DFT results

1. SnSi₅C₆ (C2), under 20 GPa: GFN1-xTB (tight binding) volume 10.6 Å³ per atom
2. gamma''-FeN, uniaxial strain ∥ [110]: +0.8%: PET-OMat-S (machine-learned potential) lowest optical phonon at the zone centre (negative if imaginary) 604.7 cm⁻¹
3. Al₅Cu₂Ag₂Rh (Cm), sheared by +4.5% between the [001] and [010] axes: PBE mean distance to the nearest neighbour 2.526 Å, shortest distance from Ag to its first shell of neighbours 2.611 Å, longest distance from Ag to its first shell of neighbours 2.932 Å
4. AlInPSb (P3m1), -1.6% isotropic strain within the (101̄0) plane: LDA density of states within about 0.2 eV of the Fermi level 0.082 states/eV per atom
5. face-centered cubic Pt: PBE volume 15.6 Å³ per atom; vs lab value: volume = 15.08 Å³/atom (diffraction)
6. InSb₃Se₆ (R3m): vdW-DF-C09 (remark: doubtful: the gap is so narrow that the bands may be inverted) electron effective mass 0.34 electron masses
7. VSrAs₂ (P2₁/c): vdW-DF-cx formation energy -0.61 eV per atom
8. ordered Ga₀.₅Al₀.₅P (P4̄m2): PET-OMAD-S (machine-learned potential) elastic constant C44 56.50 GPa, Poisson's ratio (Hill average) 0.271, Vickers hardness (empirical estimate) 6.574 GPa, longitudinal speed of sound in a polycrystal 6.537 km/s, transverse speed of sound in a polycrystal 3.663 km/s, elastic Debye temperature 445.0 K
9. Ag₂RbCsF₆ (P4/mmm), ordered, space group P4/mmm, 33% unlike pairs: r2SCAN (remark: doubtful: the cells may differ in a second way, such as a distortion that only some of them made, so their differences needn't come from the stated change) volume 16.8 Å³ per atom
10. Co2FeAl (Fm-3m), +1.5% uniaxial strain along [001]: WC mean Fermi velocity 6.157 10⁵ m/s, largest spin moment on one atom 2.761 μB; vs lab value: CoFe0.5Al0.5 (Pm-3m): ordered moment = 2.68 μB (film, 10 nm, for Fe, 300 K, XMCD sum rules)
11. NiPtSi₂ (Pmc2₁), biaxially strained by +2.4% in the (010) plane, cell otherwise fixed: PBE mean distance to the nearest neighbour 2.381 Å, shortest distance from Ni to its first shell of neighbours 2.361 Å, longest distance from Ni to its first shell of neighbours 2.918 Å
12. SnSiO4 (C2221), +1% biaxial strain in the (001) plane: PBEsol volume 16.4 Å³ per atom
13. WS₃ (Pm3̄m): GFN1-xTB (tight binding) volume 25.4 Å³ per atom
14. MoN (P6₃/mmc), -1.6% isotropic strain within the (0001) plane: PET-OMat-S (machine-learned potential) volume 9.9 Å³ per atom; vs lab value: unstrained MoN (P63mc): volume = 10.01 Å³/atom (diffraction)
15. Ga3AlAs4 (Cm), -4.5% biaxial strain in the (010) plane: PBE+D3(BJ) theoretical smallest direct gap 0.356 eV; vs lab value: Ga0.75Al0.25As (alloy, F-43m): band gap = 1.81 eV (film, 300 K, direct, reflectivity)
16. zinc-blende GaN, uniaxial strain ∥ [111]: -1.5%: PBE (remark: without LO-TO splitting) highest zone-center phonon 529 cm⁻¹; vs lab value: unstrained GaN (F-43m): highest zone-centre phonon = 552 cm⁻¹
17. Cd2Zn4S3Te3 (Cm), +3% biaxial strain in the (001) plane: HSE06@PBE theoretical smallest direct gap 1.348 eV
18. ordered ReS₁.₅Se₀.₅ (P3m1): LDA density of states within about 0.2 eV of the Fermi level 0.725 states/eV per atom
19. PbTlBr₃ (Pm3̄m): PBEsol formation energy -0.86 eV per atom
20. MoTaN₂ (P6̄m2): MACE-MPA-0 (machine-learned potential) formation energy -0.64 eV per atom
21. VInC₂ (P3m1), ordered, space group P3m1, 10% unlike pairs: PBE (remark: doubtful: a label or description may not fit the structure that was computed) formation energy 0.65 eV per atom
22. Al₃BN₄ (P4̄3m): r²SCAN+D4 volume 9.2 Å³ per atom
23. Ge₃N₄ (P31c): PBE+D3 theoretical smallest direct gap 2.360 eV
24. BiSbN₂F₂, sheet: PBE+D3 theoretical band gap 1.75 eV
25. ZrTiSrSnO₆ (F4̄3m): PBEsol volume 12.9 Å³ per atom
26. NbTi₄C₂N₃ (R3m): LDA formation energy -1.77 eV per atom
27. Au₂Na₄SbAs (Amm2): PBE formation energy -0.48 eV per atom
28. NbSSe, sheet: PBEsol lattice constant a 3.359 Å, mean distance to the nearest neighbour 2.498 Å, height between the outermost atoms 3.221 Å, shortest distance from S to its first shell of neighbours 2.450 Å, longest distance from S to its first shell of neighbours 2.450 Å
29. fluorite-type CoSi₂: PET-OMat-S (machine-learned potential) (remark: without LO-TO splitting) highest zone-center phonon 342 cm⁻¹
30. Pb₃Si₅ (Amm2): r2SCAN (remark: doubtful: it includes the strain energy of another functional's geometry) formation energy 0.35 eV per atom
31. SnSi₂CGe₂ (Cm), sheared by +3.38% between the [001] and [010] axes: r2SCAN density of states within about 0.2 eV of the Fermi level 0.114 states/eV per atom, energy relative to the unstrained cell 5.009 meV/atom, shear stress 2.524 GPa
32. ordered Sn₀.₂Si₀.₈C (P3m1), +1.5% isotropic strain within the (0001) plane: PBEsol strain normal to the (0001) plane -0.371 %